Relaxed structures from a DFT study of Sc on Sn's site in SnO2 (P42/mnm)

They can include metastable forms and reference structures, such as a clean host or a free molecule. Learned potentials proposed many of the starting structures, and made any amorphous part.

A periodic cell (O48ScSn23, charge +1, net moment 2 μB), relaxed in DD-RSH-CAM:
72
Lattice="9.5187 0 0 0 9.5187 0 0 0 9.6027" pbc="T T T"
O 3.831 0.904 1.593
Sn 2.385 2.38 1.583
Sn 7.121 2.394 1.615
O 0.926 3.843 1.596
O 5.685 3.831 1.613
O 3.88 5.634 1.586
O 8.61 5.683 1.593
Sn 2.474 7.041 1.594
Sn 7.135 7.131 1.583
O 0.935 8.581 1.613
O 5.672 8.589 1.596
O 8.563 0.951 1.678
O 1.456 1.431 3.182
O 6.19 1.478 3.208
O 3.295 3.289 3.196
O 8.038 3.324 3.208
Sn 4.759 4.756 3.207
Sn 9.516 4.756 3.197
O 1.458 6.233 3.18
O 6.225 6.221 3.196
O 3.282 8.057 3.18
O 8.085 8.058 3.182
Sn 4.759 9.517 3.197
Sn 9.442 0.073 3.253
O 3.82 0.895 4.797
O 8.54 0.974 4.799
Sn 2.383 2.37 4.797
Sn 7.093 2.422 4.798
O 0.92 3.83 4.797
O 5.658 3.858 4.797
O 3.824 5.691 4.796
O 8.619 5.694 4.797
Sn 7.145 7.133 4.798
Sn 2.355 7.16 4.796
O 0.883 8.633 4.798
O 5.686 8.595 4.797
Sn 9.443 0.072 6.344
O 1.456 1.43 6.41
O 6.189 1.478 6.386
O 3.295 3.289 6.399
O 8.037 3.325 6.386
Sn 4.758 4.757 6.387
Sn 9.516 4.755 6.397
O 1.458 6.232 6.413
O 6.226 6.221 6.399
O 3.283 8.056 6.413
O 8.086 8.059 6.411
Sn 4.76 9.517 6.397
O 8.562 0.952 7.914
O 3.831 0.903 8.001
Sn 2.382 2.378 8.011
Sn 7.121 2.394 7.979
O 0.926 3.843 7.999
O 5.686 3.83 7.981
O 3.879 5.636 8.008
O 8.611 5.683 8.001
Sn 2.473 7.042 7.999
Sn 7.137 7.133 8.011
O 0.935 8.581 7.981
O 5.673 8.59 7.999
Sn 4.767 0.003 9.598
Sc 9.323 0.194 9.599
O 1.469 1.444 9.6
O 6.24 1.45 9.598
O 3.322 3.297 9.597
O 8.066 3.274 9.599
Sn 4.809 4.706 9.597
Sn 9.511 4.748 9.598
O 1.467 6.229 9.598
O 6.218 6.194 9.597
O 3.287 8.047 9.598
O 8.072 8.045 9.6
